TaZr2Mo5 intermetallic (space group I4/mmm, no. 139) by r2SCAN meta-GGA => lowest zone-center optical phonon frequency (negative if imaginary) 106.7 cm-1
GeO (space group Pmn21, no. 31) by optB88-vdW => lowest zone-center optical phonon frequency (negative if imaginary) 113.4 cm-1
AgH4MoNO4 (space group I-4) by r2SCAN+D3(BJ) => lowest zone-center optical phonon frequency (negative if imaginary) -182.6 cm-1
Ti2Ta2CN (space group P-3m1, no. 164) by DFT (PBEsol) => lowest zone-center optical phonon frequency (negative if imaginary) 51.38 cm-1
CdAgCuSiS2Te2 (space group C2, no. 5) by rev-vdW-DF2 => lowest zone-center optical phonon frequency (negative if imaginary) -36.90 cm-1
ε-Ti2N (space group P42/mnm) by GFN1-xTB (tight binding) => lowest zone-center optical phonon frequency (negative if imaginary) -141.2 cm-1
10H-SiC (space group P3m1, no. 156), +0.5% uniaxial strain along [0001] by DFT (PBEsol) => lowest zone-center optical phonon frequency (negative if imaginary) 89.32 cm-1, mean electronic dielectric constant ε∞ 7.200, zero-frequency electronic refractive index (directional average) 2.683, ne − no 0.059 [experimental value: unstrained SiC (3C, F-43m): electronic permittivity 6.52 (index squared extrapolated to zero photon energy, refractive index extrapolation); unstrained SiC (6-layer polytype, P63mc): size of the birefringence 0.043 (at 589 nm, Thibault's sodium-light value); unstrained SiC (wurtzite, P63mc): refractive index 2.648 (at 589.5 nm)]
Au2AgZn intermetallic (space group P4/mmm, no. 123), at 12 GPa by HISS => lowest zone-center optical phonon frequency (negative if imaginary) 82.85 cm-1
Ca2N2F (space group C2/c), +2% biaxial strain in the (001) plane by DFT (PBEsol) => lowest zone-center optical phonon frequency (negative if imaginary) 136.8 cm-1
CaMnSi2O6 (space group R-3) by LC-ωPBE => lowest zone-center optical phonon frequency (negative if imaginary) 138.4 cm-1
Cd3SSeTe (space group Cm, no. 8) by DFT (PBEsol) => lowest zone-center optical phonon frequency (negative if imaginary) 37.48 cm-1
zirconium niobium selenide ZrNbSe4 (space group P2/m, no. 10) by rVV10 => lowest zone-center optical phonon frequency (negative if imaginary) 83.05 cm-1
rubidium iodide RbI2 (space group C2/m, no. 12) by DFT (PBEsol) => lowest zone-center optical phonon frequency (negative if imaginary) 13.47 cm-1, mean electronic dielectric constant ε∞ 4.794, zero-frequency electronic refractive index (directional average) 2.190
In6WO12 (space group R-3), -2.4% uniaxial strain along [0001] by r2SCAN meta-GGA => lowest zone-center optical phonon frequency (negative if imaginary) 90.65 cm-1, mean electronic dielectric constant ε∞ 4.802, zero-frequency electronic refractive index (directional average) 2.191, ne − no -0.067
pyrochlore Hf2Y2O7 by r2SCAN meta-GGA => lowest zone-center optical phonon frequency (negative if imaginary) 48.36 cm-1, mean electronic dielectric constant ε∞ 4.200, zero-frequency electronic refractive index (directional average) 2.049, ne − no 0.000
CaO (space group P63/mmc) by r2SCAN meta-GGA => lowest zone-center optical phonon frequency (negative if imaginary) 183.6 cm-1, mean electronic dielectric constant ε∞ 3.592, zero-frequency electronic refractive index (directional average) 1.895, ne − no 0.034 [experimental value: CaO (cubic, Fm-3m): refractive index 1.837 (293 K); CaO (rock-salt, Fm-3m): electronic permittivity 3.3]